DFT results

r2SCAN+rVV10 predicts that InSbSi2Te6 in R3 has a cell volume per atom of 32 Å^3/atom.
r2SCAN gives Sc4Pd2In5 in P2/m a cell volume per atom of 21 Å^3/atom.
r2SCAN predicts that MoBe3Cd4Sn8P16 in I-4 has a cell volume per atom of 23 Å^3/atom.
HSEsol predicts that Mg4Cd8Zn3BeTe16 in I-4 has a cell volume per atom of 32 Å^3/atom.
r2SCAN+rVV10 predicts that Bi24NbSb7Te48 in P1 has a cell volume per atom of 36 Å^3/atom.
r2SCAN gives CuGePS in R3m a cell volume per atom of 19 Å^3/atom.
r2SCAN gives Sr3Ni6As4P2 in Immm a cell volume per atom of 17 Å^3/atom.
r2SCAN gives NiCo3As3S5 in R3 a cell volume per atom of 15 Å^3/atom.
Experiment gives FeO (R-3m) a volume of 10.05 Å³/atom (10 K, diffraction). r2SCANh predicts that iron(II) oxide in C2/c has a cell volume per atom of 10 Å^3/atom.
r2SCAN predicts that Rb2Tl2V2O7 in P-3m1 has a cell volume per atom of 19 Å^3/atom.
Experimentally, ZrNBr (Pmmn) has a volume of 21.37 Å³/atom (diffraction). r2SCAN+D4 gives β-zirconium nitride bromide a cell volume per atom of 19 Å^3/atom.
r2SCAN predicts that Nb3Be2B4 in Cmmm has a cell volume per atom of 10 Å^3/atom.